- Ag$_5$Zn (P-6m2): PET-MAD-S 1.6 (machine-learned potential) volume 16.9 Å³/atom
- GeH$_3$Cl (Cmc2$_1$), at 4.5 GPa: rVV10 volume 12.6 Å³/atom
- Sr$_4$ZnIn (P4/mmm): SevenNet-0 (machine-learned potential) volume 39.9 Å³/atom
- Hf$_2$MoAg (P4/mmm): SCAN volume 18.4 Å³/atom
- Cs2RbScF6 (Fm-3m): DFT-r2SCAN volume 20.6 Å³/atom
- W$_3$Co (Pm-3n): DFT-HSE06 volume 14.8 Å³/atom
- MgMn$_4$Sn (F-43m): DFT-r2SCAN volume 13.1 Å³/atom
- CaRhSi$_3$ (I4mm): PET-OMAD-S (machine-learned potential) volume 16.8 Å³/atom
- Sr$_2$IrZn (R3m): DFT (LDA) volume 29.5 Å³/atom
- In5GaN2Bi4 (C2): PET-OMat-S (machine-learned potential) volume 28.2 Å³/atom
- Zr$_2$PdSi$_2$ (Immm): DFT (LDA) volume 16.3 Å³/atom
- RbHgBiF$_6$ (P312): DFT-PBEsol volume 21.2 Å³/atom
- GaAlP$_2$ (R-3m), +1% biaxial strain in the (0001) plane: DFT-PBEsol volume 20.9 Å³/atom
- Hf$_3$Ti$_2$In (Cmmm): DFT-PBEsol volume 19.7 Å³/atom
- SrWO$_3$ (Pm-3m): DFT-HSE06 volume 12.5 Å³/atom
- Cs$_3$RbBr$_4$ (Cmmm), +1% uniaxial strain along [001]: DFT-PBEsol volume 45.1 Å³/atom
- Ag2Ga2SSeTe2 (C2), under biaxial strain of +1% in the (001) plane: DFT (LDA) volume 25.4 Å³/atom
- InSb (R-3m): DFT-r2SCAN volume 28.2 Å³/atom; vs measured: InSb (F-43m): volume 34.12 Å³/atom (diffraction)
- MgZr$_2$Sn (I4/mmm): DFT-HSE06 volume 21.5 Å³/atom
- Cr$_2$Mn (Cmcm), +1.6% biaxial strain in the (010) plane: MEAM (force field) volume 12.4 Å³/atom
- MgP$_4$ (P2$_1$/c), at 2.5 GPa: PET-MAD-S 1.6 (machine-learned potential) volume 19.1 Å³/atom; vs measured: MgP4 (P21/c) at ambient pressure: volume 19.46 Å³/atom (diffraction)
- KRbMg$_3$GeP$_4$ (P2), +2.4% uniaxial strain along [001]: DFT-HSE06 volume 25.7 Å³/atom
- Ag$_6$CuNiIn$_4$ (Cm): DFT-PBEsol volume 17.2 Å³/atom
- Zr$_6$NiGa$_2$ (P-62m): HSE12s volume 20.0 Å³/atom